How well do first-principles methods describe LuCu4Au (F-43m)?

Debye temperature. In the lab it is 265 K (polycrystal, calorimetric, relaxation calorimetry). Calculations give 277.5 K with DFT (PBEsol) and 270.1 K with MACE-MPA-0 (machine-learned potential).

Lattice constant a. Experiment gives 7.051 Å (polycrystal, 295 K, powder X-ray diffraction). Calculations give 6.999 Å with r2SCAN meta-GGA.